Simulation summary

PBEsol run on chalcopyrite zinc germanium arsenide (remark: doubtful: the gap is so narrow that the bands may be crossed or inverted) finished: calculated band gap = 0.14 eV; vs experiment: band gap 1.15 eV
PBE run on Ti2AuCuSi4 (P-4m2, tetragonal), at a pressure of 5 GPa finished: density of states within about 0.2 eV of the Fermi level = 0.450 states/eV per atom
PBEsol run on Sb2InP3 (P-6m2) finished: density of states within about 0.2 eV of the Fermi level = 0.346 states/eV per atom
PBEsol run on SnHfSi2O8 (P3m1, trigonal), in the unit cell of SnGeSi2O8 finished: mean distance to the nearest neighbour = 1.686 Å, mean distance from the Hf site to its 4 nearest neighbours = 1.841 Å
LDA run on CoNiAl2 (P4/mmm, tetragonal), (100) plane strained biaxially by -1.2% finished: volume = 11.0 Å³ per atom
PET-MAD-S 1.6 (machine-learned potential) run on Ga3AlPSb3 (Cm, monoclinic) (remark: without LO-TO splitting) finished: highest zone-center phonon = 403 cm⁻¹
PET-OMat-S (machine-learned potential) run on Ba2F2ClI (P4mm, tetragonal) finished: volume = 28.6 Å³ per atom
r2SCAN run on GeSi7 (R3m, rhombohedral) finished: density = 2.733 g/cm³, mean distance to the nearest neighbour = 2.360 Å, lattice constant a = 3.867 Å, lattice constant c = 37.88 Å, mean distance from the Ge site to its 4 nearest neighbours = 2.385 Å
PET-OMat-S (machine-learned potential) run on BaAl2Te4 (I422, tetragonal) finished: formation energy = -0.90 eV per atom
r2SCAN run on Ta2W2Ge3Si5 (Pm, monoclinic) finished: calculated band gap = 0.00 eV
r2SCAN run on Ge4SSe3 (Cc) (remark: doubtful: it includes the strain energy of another functional's geometry) finished: energy relative to the Pm order = -0.466 meV/atom
PBEsol run on calcium chloride (CaCl2), 2D sheet, uniaxial strain of -1.5% in the sheet plane, transverse to the shortest primitive vector (remark: doubtful) finished: hole mass (harmonic mean over directions) = 3.016 m_e
PBEsol run on PbGeAs2 (R3m, rhombohedral), in the unit cell of PbSiAs2 finished: mean distance to the nearest neighbour = 2.586 Å, mean distance from the Ge site to its 4 nearest neighbours = 2.543 Å
SevenNet-0+D3(BJ) (machine-learned potential) run on InGaSe2 (R3m, rhombohedral) finished: shear modulus (Hill average) = 13.79 GPa, Young's modulus (Hill average) = 36.20 GPa, elastic constant C11 = 69.57 GPa, elastic constant C12 = 29.15 GPa, elastic constant C13 = 14.00 GPa, elastic constant C33 = 46.31 GPa
PBEsol run on Al8P4Sb3As (R3m, rhombohedral), (0001) plane strained biaxially by -1.5% finished: calculated band gap = 0.30 eV
PBEsol run on Sn2BiNbO6, 2D sheet, +1.6% equibiaxial in-plane strain finished: energy relative to the unstrained cell = 4.740 meV/atom, mean in-plane stress, positive in tension = 1.864 N/m
PBEsol run on Al2InGaO6 (P-6m2, hexagonal) finished: formation energy = -2.08 eV per atom
PBE run on Sc2YN3 (P-3m1, trigonal) finished: formation energy = -1.81 eV per atom
r2SCAN run on Ti3NiSi8 (Cmmm, orthorhombic) finished: calculated band gap = 0.00 eV
PET-OMat-S (machine-learned potential) run on titanium carbide (TiC) (P3m1, trigonal) finished: volume = 13.7 Å³ per atom; vs experiment: TiC (Fm-3m): volume 10.13 Å³/atom (diffraction)
PBEsol run on HfSnGe2O8 (Cmm2, orthorhombic), (010) plane strained biaxially by +1.2% finished: lattice constant a = 6.577 Å, lattice constant b = 6.514 Å, lattice constant c = 6.198 Å, density = 7.135 g/cm³, mean distance to the nearest neighbour = 1.945 Å, shortest distance from O to its first shell of neighbours = 1.909 Å
PBE+U run on MnTl2O4 (Fd-3m, cubic) finished: largest spin moment on one atom = 4.570 μB
PBEsol run on V4Ni4GeSi3 (Pm) finished: density = 6.829 g/cm³, mean distance to the nearest neighbour = 2.329 Å, lattice constant a = 5.952 Å, lattice constant b = 3.523 Å, lattice constant c = 6.904 Å, β of the conventional cell = 90.00 °
LDA run on Mg2ZnO3 (P-6m2, hexagonal) finished: electron effective mass = 0.29 electron masses